DFT results

According to EAM (force field), Pt₄NiAu (P4/mmm) has a wavenumber of the lowest-lying optical phonon at the Brillouin zone centre (negative if imaginary) of 44.54 1/cm.

According to PET-OMat-S (machine-learned potential), Au₂HgSiS₂Se₂ (C2) has a wavenumber of the lowest-lying optical phonon at the Brillouin zone centre (negative if imaginary) of 29.68 1/cm.

At the PET-OMat-S (machine-learned potential) level, LiYAuTl (F4̄3m) shows a wavenumber of the lowest-lying optical phonon at the Brillouin zone centre (negative if imaginary) of 96.86 1/cm.

According to DFT (r2SCAN), Mo3Rh2Ni (P-6m2) has a wavenumber of the lowest-lying optical phonon at the Brillouin zone centre (negative if imaginary) of 68.86 1/cm.

According to DFT-PBEsol, Mg3Zn3S2Se4 (Cm) has a wavenumber of the lowest-lying optical phonon at the Brillouin zone centre (negative if imaginary) of 49.77 1/cm.

At the PET-MAD-S 1.6 (machine-learned potential) level, zinc-blende ZnS (-0.8% (110) biaxial strain) shows a wavenumber of the lowest-lying optical phonon at the Brillouin zone centre (negative if imaginary) of 280.0 1/cm, an orientation-averaged phonon thermal conductivity at 300 K of 45.84 W/m-K and an isotropic average of the lattice thermal conductivity tensor at 300 K in the absence of isotopic disorder of 53.39 W/m-K. In experiments on unstrained ZnS (F-43m), the thermal conductivity is 27 W/(m K) (300 K).

At the PET-MAD-S 1.6 (machine-learned potential) level, GaAlB₂P₄ (Cm) shows a wavenumber of the lowest-lying optical phonon at the Brillouin zone centre (negative if imaginary) of 115.2 1/cm.

At the DFT-PBEsol level, MgZnSSe (P4̄m2) shows a wavenumber of the lowest-lying optical phonon at the Brillouin zone centre (negative if imaginary) of 51.78 1/cm, an orientationally averaged electronic relative permittivity ε_r,∞ of 5.516, a mean long-wavelength refractive index of 2.349 and a birefringence (n_e − n_o) of -0.039.

At the DFT (r2SCAN) level, In₂Al₃N₅ (R3m) (under 15 GPa pressure) shows a wavenumber of the lowest-lying optical phonon at the Brillouin zone centre (negative if imaginary) of 56.36 1/cm, an orientationally averaged electronic relative permittivity ε_r,∞ of 5.181 and a mean long-wavelength refractive index of 2.276.

At the vdW-DF level, Pb₂IrRhN₂ (Pmmm) shows a wavenumber of the lowest-lying optical phonon at the Brillouin zone centre (negative if imaginary) of -28.45 1/cm.

According to r2SCAN+D3(BJ), Hf₃SSe₅ (P3m1) (under 2 GPa pressure) has a wavenumber of the lowest-lying optical phonon at the Brillouin zone centre (negative if imaginary) of 23.65 1/cm.

At the r2SCAN+D3(BJ) level, ZrSn₂S₂Se₄ (P3m1) (+2.4% uniaxial deformation along [0001]) shows a wavenumber of the lowest-lying optical phonon at the Brillouin zone centre (negative if imaginary) of 17.00 1/cm.

According to SevenNet-l3i5 (machine-learned potential), ZrVW₂ (P4/mmm) (remark: doubtful: it relaxed to a cell whose proportions differ from the given one's by over 8%) has a wavenumber of the lowest-lying optical phonon at the Brillouin zone centre (negative if imaginary) of 103.7 1/cm.

According to PET-OMat-S (machine-learned potential), Rb2LiBi (Cmcm) has a wavenumber of the lowest-lying optical phonon at the Brillouin zone centre (negative if imaginary) of 35.17 1/cm.

At the DFT (r2SCAN) level, TiSe (P6₃/mmc) shows a wavenumber of the lowest-lying optical phonon at the Brillouin zone centre (negative if imaginary) of 170.3 1/cm.

According to DFT-PBEsol, GaAl₂P₃ (P3m1) has a wavenumber of the lowest-lying optical phonon at the Brillouin zone centre (negative if imaginary) of 79.85 1/cm, an orientation-averaged phonon thermal conductivity at 300 K of 44.78 W/m-K, a κ_ph(300 K) perpendicular to the c axis of 50.46 W/m-K, a lattice contribution to the c-axis thermal conductivity at 300 K of 33.42 W/m-K and an isotropic average of the lattice thermal conductivity tensor at 300 K in the absence of isotopic disorder of 45.79 W/m-K.